DFT results

CrOF2 in Cc | r2SCAN+U | cell volume per atom: 10.9 Å³ per atom
Nb2O3 in C2/c | r2SCAN+D4 | cell volume per atom: 11.5 Å³ per atom
KAg(NO3)2 in R-3 | r2SCAN+rVV10 | cell volume per atom: 14.4 Å³ per atom [experiment: KAg(NO3)2 (P21/c): volume = 14.08 Å³/atom (diffraction)]
LiScSi in P-62m | r2SCAN meta-GGA | cell volume per atom: 17.1 Å³ per atom